Computed values

BaHfInGe₂ in Cmmm by PET-OMAD-S (machine-learned potential) => volume 24.3 Å³ per atom
rhombohedral BaTiO3 in R3m by rigid-ion Morse (force field) (remark: doubtful) => volume 12.8 Å³ per atom [measured: volume = 12.84 Å³/atom (diffraction)]
HfN in P6₃/mmc, -0.5% biaxial strain in the (0001) plane by GGA-PBE => volume 11.7 Å³ per atom [measured: unstrained HfN (Fm-3m): volume = 11.53 Å³/atom (diffraction)]
SiO₂ in P6₂22 by LDA => volume 13.7 Å³ per atom [measured: volume = 13.23 Å³/atom (diffraction)]
HfSi4CGe4 in R3m, at 5 GPa by AM05 => volume 17.7 Å³ per atom
FeCoAl₂ in Pmc2₁ by GGA-PBE => volume 12.5 Å³ per atom
ordered In₀.₅Al₀.₅P in P-4m2 by revPBE+D3(BJ) => volume 22.3 Å³ per atom
GePbC in P3m1 by GGA-PBEsol => volume 19.4 Å³ per atom
ordered Si₀.₅Sn₀.₅ in Cm, -1% biaxial strain in the (010) plane by PET-OMAD-S (machine-learned potential) => volume 26.4 Å³ per atom
CoPt₃Ni₂Cu₆ in Pmm2, +1.2% biaxial strain in the (100) plane by PET-OMat-S (machine-learned potential) => volume 12.8 Å³ per atom
MnAu₂ in I4/mmm by vdW-DF-cx => volume 16.2 Å³ per atom
Cd₃B₂Pb₃C₂ in P-6m2 by PET-OMAD-S (machine-learned potential) => volume 19.1 Å³ per atom